First-principles data

VPtTe4 in P2/m
functional: vdW-DF2
volume: 30.3 Å³/atom

Au2In4Bi in I4mm, No. 107
functional: r²SCAN
calculated bandgap: 0.00 eV

HfMnCoPt in Pmmm
functional: GGA-PBEsol
longest Mn–neighbour distance in the first coordination sphere: 2.798 Å

Pt3Ni5 in I-4m2, No. 119
functional: LDA
DOS near EF (about ±0.2 eV): 1.741 states/eV per atom
near-EF spin polarization: -47.04 %
maximum local spin moment: 0.678 Bohr magnetons

Hf2SnO in Fdd2, No. 43
functional: HSE06
volume: 18.2 Å³/atom

HfZr2S2Se4 in P3m1, No. 156
functional: rev-vdW-DF2
remark: doubtful: the gap is so narrow that the bands may be inverted
average electron effective mass: 0.49 m₀

Ti3Mo2C2N3 in R3m, at 16 GPa
functional: r2SCAN+rVV10
remark: doubtful: the average over energy may be far from the value at the Fermi level itself, and can even change the other way
DOS near EF (about ±0.2 eV): 0.394 states/eV per atom

Kr in Fm-3m, No. 225
functional: rVV10
Poisson's ratio (Hill): 0.284

C51H33Cl3O4S4 in P1
functional: HSE06+D3
unit-cell edge length a: 8.931 Å
cell parameter along the b axis: 9.294 Å
cell parameter along the c axis: 13.49 Å
density: 1.520 g/cm^3
average nearest-neighbor distance: 1.201 Å
minimum first-shell distance around C: 1.081 Å
experiment: a = 8.976, b = 9.301, c = 13.594 Å (single crystal, 150 K, single-crystal X-ray diffraction, on the paper's own axes)

B1 TaC
functional: PET-OMAD-S (machine-learned potential)
isotropic shear modulus μ (Hill approximation): 156.3 GPa
modulus of elasticity (Hill average): 400.9 GPa
second-order elastic constant C11: 663.2 GPa
second-order elastic constant C12: 129.3 GPa
second-order elastic constant C44: 107.5 GPa
Poisson's ratio (Hill): 0.282
experiment: shear modulus 216 GPa (room-temperature experiment of Brown et al. 1966), Young's modulus 560 GPa, C11 595 GPa (B1, single crystal, ultrasonics), C12 150 GPa (B1, single crystal, neutron data), C44 153 GPa (B1, single crystal, ultrasonics), Poisson's ratio 0.24 (face centered cubic)

Mn6Bi2P in P-62m, No. 189, AFM, alternating (0001) planes
functional: r²SCAN
DOS near EF (about ±0.2 eV): 0.679 states/eV per atom
near-EF spin polarization: 3.92 %
maximum local spin moment: 4.137 Bohr magnetons

ordered Hg0.2Zn0.8Te in R3m, No. 160, [0001] axis strained by +2%, remaining dimensions unchanged
functional: Stillinger-Weber (force field)
strain energy: 2.816 meV atom⁻¹
uniaxial stress (+ tensile, − compressive): 1.547 GPa

Ta3TiC2Ge2 in P3m1, No. 156
functional: r²SCAN
formation energy per atom: -0.65 eV/atom

Zr2Hf2Ge3 in C2/m
functional: PET-OMAD-S (machine-learned potential)
volume: 20.9 Å³/atom

MgFeCl6 in R-3
functional: GGA-PBEsol
near-EF spin polarization: -99.98 %
maximum local spin moment: 1.620 Bohr magnetons

AuCuAgSn in Ama2
functional: GGA-PBEsol
volume: 17.0 Å³/atom